{"formula": "Hf5ZnSnSb2", "sg": "Cmcm", "case": "(100) surface", "xc": "DFT-r2SCAN", "surface energy γ [J m⁻²]": 1.25}
{"formula": "aluminium fluoride", "sg": "Pm-3m", "xc": "DFT-HSE06", "calculated Eg [eV]": 10.12, "lab value": "AlF3 (R-3c): band gap 11.0 eV (approximate value)"}
{"formula": "NdZnBi2 (001) surface", "sg": "P4/nmm", "xc": "r²SCAN+rVV10", "surface energy γ [J m⁻²]": 0.51}
{"formula": "Zn2Fe3CrO8", "sg": "R-3m", "xc": "Meep, on r²SCAN+U with the gap of HSE06", "wire-grid polarisation extinction ratio for 365 nm light [dB]": 2.3, "WGP transmittance at 365 nm [%]": 91}
{"formula": "HfTa2 (11-20) surface", "sg": "P63/mmc", "xc": "DFT-r2SCAN", "work function φ [eV]": 3.63}
{"formula": "Ta3GaC", "sg": "Cmcm", "xc": "DFT-r2SCAN", "formation enthalpy [eV atom⁻¹]": -0.56}
{"formula": "Ti2NbPd", "sg": "Fm-3m", "xc": "r²SCAN+rVV10", "compression modulus [GPa]": 160}
{"formula": "KLa2NbO6", "sg": "C2/m", "xc": "DFT-r2SCAN", "compression modulus [GPa]": 99}
{"formula": "Li2ZnF4", "sg": "Imma", "xc": "DFT-HSE06", "calculated Eg [eV]": 7.52}
{"formula": "RbZn4P3", "sg": "P4/mmm", "xc": "r²SCAN+rVV10", "formation enthalpy [eV atom⁻¹]": -0.40}
{"formula": "Hf3MoZn2", "sg": "Cmmm", "case": "(021) surface", "xc": "DFT-r2SCAN", "surface energy γ [J m⁻²]": 2.05}
{"formula": "C15 HfNi2", "sg": "Fd-3m", "xc": "DFT-r2SCAN", "atomic volume [A^3/atom]": 13.5, "lab value": "volume 13.72 Å³/atom (diffraction)"}
{"formula": "MnCoGe4", "sg": "I4/m", "xc": "DFT-r2SCAN", "maximum atomic magnetic moment μ_max [μB]": 3.58, "Js [T]": 0.12, "Fermi-level spin polarization magnitude [%]": 34, "min(E_non-FM) − EFM [meV per magnetic atom]": -67}
{"formula": "Bi2MnScO6", "sg": "C2/c", "xc": "r²SCAN+U", "remark": "without scattering by spins", "lattice thermal conductivity along the a axis at 300 K from the Boltzmann transport equation with r2SCAN+U [W/m·K]": 2.48, "b-axis κL at 300 K from the phonon BTE with r2SCAN+U [W/m·K]": 1.97, "lattice thermal conductivity along the c axis at 300 K (BTE, r2SCAN+U) [W/m·K]": 2.59, "largest principal value of the r2SCAN+U BTE lattice thermal conductivity tensor at 300 K [W/m·K]": 2.59, "average lattice thermal conductivity of the isotopically pure crystal at 300 K (BTE, r2SCAN+U) [W/m·K]": 2.34}
{"formula": "MnNi5", "sg": "P4/mmm", "xc": "DFT-r2SCAN", "formation enthalpy [eV atom⁻¹]": -0.13}
{"formula": "Al4GeSb2Te", "sg": "I-42m", "case": "temperature: 300, mass of: Al, mass: 69.7", "xc": "Boltzmann equation in r²SCAN+rVV10, with Al's mass set to 69.7", "directionally averaged κL at 300 K from the r2SCAN phonon BTE with one element's mass altered [W/m·K]": 17.43, "maximum directional κL at 300 K from the r2SCAN phonon Boltzmann transport equation with one element's mass modified [W/m·K]": 17.72, "smallest principal component of the lattice thermal conductivity tensor at 300 K from the Boltzmann transport equation with r²SCAN and a modified mass for one element [W/m·K]": 16.85, "ratio of maximum to minimum directional lattice thermal conductivity at 300 K from the Boltzmann transport equation with r2SCAN and an altered atomic mass for one element": 1.05, "mean phonon thermal conductivity of the isotopically pure crystal at 300 K from the Boltzmann transport equation in r2SCAN, with the mass of one element altered [W/m·K]": 17.71, "mean fractional linewidth ⟨Γ/ω⟩ at T = 300 K from the phonon BTE (r2SCAN, one element assigned a different mass) [%]": 0.61}